DFT results

TASK gives neutral antisite Bi on the Te sublattice (Bi_Te) (site 6 of 7) in Bi5SbSe2Te7 (P1, #1) (30-atom supercell) a calculated widest gap near the Fermi level of 0.779 eV and a calculated gap between filled and empty levels of 0.000 eV.
HSE06+D3(BJ) predicts that TiSn3S2Se6 (P3m1, #156) has a calculated widest gap near the Fermi level of 0.749 eV and a calculated gap between filled and empty levels of 0.749 eV.
WC gives a Se-for-S substitution (Se_S) (4-fold site) in AgAlS2 (P3m1, #156) (25% Se substitution) a calculated widest gap near the Fermi level of 1.179 eV and a calculated gap between filled and empty levels of 1.179 eV. Experimentally, undoped AgAlS2 (I-42d) has a band gap of 3.13 eV (single crystal, room-temperature gap).
DSH predicts that a Co-for-Ca substitution (Co_Ca) in Ca2Ta2O7 (Fd-3m, #227) (1 out of 8) (remark: doubtful) has a calculated widest gap near the Fermi level of 4.850 eV.
SCAN0 gives neutral antisite Mn on the Te sublattice (Mn_Te) (7-fold site) in K6MnTe4 (P63mc, #186) (44-atom supercell) (remark: doubtful) a calculated widest gap near the Fermi level of 1.074 eV and a net spin moment of the cell of 25 μB.
HSE predicts that ZnInGaSe3Te (P1, #1) has a calculated widest gap near the Fermi level of 1.947 eV and a calculated gap between filled and empty levels of 1.947 eV.
HSE predicts that a Sn-for-Pb substitution (Sn_Pb) in Rb2ThPbS4 (P2/m, #10) (1 out of 4) has a calculated widest gap near the Fermi level of 2.303 eV and a calculated gap between filled and empty levels of 2.303 eV.
HSE predicts that a neutral Sr vacancy in BaSrNCl (R3m) (28-atom cell) has a calculated widest gap near the Fermi level of 1.389 eV, a calculated gap between filled and empty levels of 0.676 eV, a net spin moment of the cell of 2 μB and a largest spin moment on one atom of 0.636 μB.
HSE gives an As-for-S substitution (As_S) (site 2 of 2) in ordered PbS0.75Te0.25 (Cmmm, #65) (1 out of 12) a calculated widest gap near the Fermi level of 0.319 eV and a calculated gap between filled and empty levels of 0.000 eV.
r²SCAN0 predicts that neutral antisite La on the Ba sublattice (La_Ba) in Ba2LaRuO6 (P-1, #2) (30-atom supercell) (remark: not the ground state; doubtful) has a calculated widest gap near the Fermi level of 1.145 eV.
GGA-PBEsol predicts that P substituting for Al in Sr2AlNbO6 (Fm-3m) (1 in 4) (remark: doubtful: the moment doesn't fit the electron count, so bands are partly filled on this k-mesh) has a calculated widest gap near the Fermi level of 2.831 eV and a calculated gap between filled and empty levels of 0.000 eV.
HSE gives a neutral O vacancy (V_O) (site 9 of 9) in La4Y2O9 (Cm, #8) (30-atom supercell) a calculated widest gap near the Fermi level of 3.425 eV and a calculated gap between filled and empty levels of 1.532 eV.
GGA-PBEsol predicts that a Mg-for-Sc substitution (Mg_Sc) in ScIn2N3 (P-3m1, #164) (1 out of 4) has a calculated widest gap near the Fermi level of 1.211 eV and a calculated gap between filled and empty levels of 0.000 eV.
HSE predicts that B substituting for Si (site 4 of 6) in Si6Ge5Sn (Pm) (1 in 24) (remark: doubtful: the k-mesh, or the interpolation on it, may be too coarse) has a calculated widest gap near the Fermi level of 0.702 eV.
HSE predicts that KLiMnCl6 (P312, #149) has a calculated widest gap near the Fermi level of 2.398 eV, a calculated gap between filled and empty levels of 2.398 eV and a largest spin moment on one atom of 3.243 μB.
TASK predicts that YScO4 (Cm, #8) has a calculated widest gap near the Fermi level of 4.718 eV and a calculated gap between filled and empty levels of 4.718 eV.
GGA-PBEsol predicts that a Re-for-Li substitution (Re_Li) in α-Li2O (1 out of 32) has a calculated widest gap near the Fermi level of 1.341 eV and a calculated gap between filled and empty levels of 0.624 eV. In experiments on undoped Li2O (Fm-3m), the band gap is 8.0 eV (single crystal).
r²SCAN gives a neutral Se vacancy in NaCrSe2 (P-3m1) (36-atom cell) a calculated widest gap near the Fermi level of 0.319 eV and a calculated gap between filled and empty levels of 0.000 eV.
HSE gives ordered In0.8Ga0.2As (Cm, #8) a calculated widest gap near the Fermi level of 0.338 eV and a calculated gap between filled and empty levels of 0.338 eV. Experiment gives In0.8Ga0.2As (alloy, F-43m) a band gap of 0.51 eV (film, 300 K, direct; epitaxial single crystal on (100) GaAs, n = 1e17-1e18 cm-3, electroreflectance).
HSE predicts that SnGe5SeTe5 (P1, #1) has a calculated widest gap near the Fermi level of 0.757 eV and a calculated gap between filled and empty levels of 0.757 eV.
AM05 gives an In-for-Ti substitution (In_Ti) in ramsdellite TiO2 (1 out of 8) a calculated widest gap near the Fermi level of 2.598 eV and a calculated gap between filled and empty levels of 0.000 eV. Experimentally, undoped TiO2 (phase not stated) has a band gap of 3.1 eV (approximate).
HSE predicts that TaVO5 (Pnma) has a calculated widest gap near the Fermi level of 3.647 eV and a calculated gap between filled and empty levels of 3.647 eV.
PBE0 predicts that chalcopyrite AgAlSe2 (I-42d) has a calculated widest gap near the Fermi level of 2.957 eV and a calculated gap between filled and empty levels of 2.957 eV. When it is measured, the band gap is 2.55 eV (chalcopyrite).
r²SCAN+rVV10 predicts that a Pb-for-Ag substitution (Pb_Ag) (site 2 of 2) in Ag3NbSe2Te2 (Cmm2, #35) (1 out of 12) has a calculated widest gap near the Fermi level of 1.032 eV and a calculated gap between filled and empty levels of 0.000 eV.
HSE gives an In-for-Sc substitution (In_Sc) in spinel Sc2ZnO4 (1 out of 8) a calculated widest gap near the Fermi level of 4.842 eV and a calculated gap between filled and empty levels of 4.842 eV.
DFT-LDA gives a neutral Al vacancy (V_Al) (site 2 of 4) in ordered Ga0.125Al0.875N (Fmm2, #42) (48-atom supercell) (remark: doubtful: the moment doesn't fit the electron count, so bands are partly filled on this k-mesh) a calculated widest gap near the Fermi level of 2.931 eV and a calculated gap between filled and empty levels of 0.000 eV.
HSE predicts that orthorhombic LaInO3 has a calculated widest gap near the Fermi level of 4.338 eV and a calculated gap between filled and empty levels of 4.338 eV.
DD-PBE0 gives a S-for-Br substitution (S_Br) (5-fold site) in Rb2HfClBr5 (I4mm, #107) (1 out of 20) a calculated widest gap near the Fermi level of 3.711 eV, a calculated gap between filled and empty levels of 3.711 eV, a net spin moment of the cell of 1 μB and a largest spin moment on one atom of 0.614 μB.
HSE gives a N-for-O substitution (N_O) (site 2 of 2) in a sheet of ScOI (1 out of 8) a calculated widest gap near the Fermi level of 3.174 eV and a calculated gap between filled and empty levels of 0.000 eV.
OFR2 predicts that an Ag-for-Si substitution (Ag_Si) in hexagonal CrSi2 (1 out of 18) has a calculated widest gap near the Fermi level of 0.305 eV and a calculated gap between filled and empty levels of 0.000 eV. Experimentally, undoped CrSi2 (P6222) has a band gap of 0.36 eV (single crystal, indirect, optical).
GW (G0W0@r²SCAN) gives neutral antisite Zn on the Cd sublattice (Zn_Cd) in ordered Cd0.75Zn0.25Se (P-43m, #215) (32-atom supercell) a calculated widest gap near the Fermi level of 1.413 eV and a calculated gap between filled and empty levels of 1.413 eV.
GGA-PBEsol gives a neutral interstitial F atom (F_i) in InGa5Al2As8 (R3m, #160) (48-atom supercell) a calculated widest gap near the Fermi level of 0.249 eV and a calculated gap between filled and empty levels of 0.000 eV.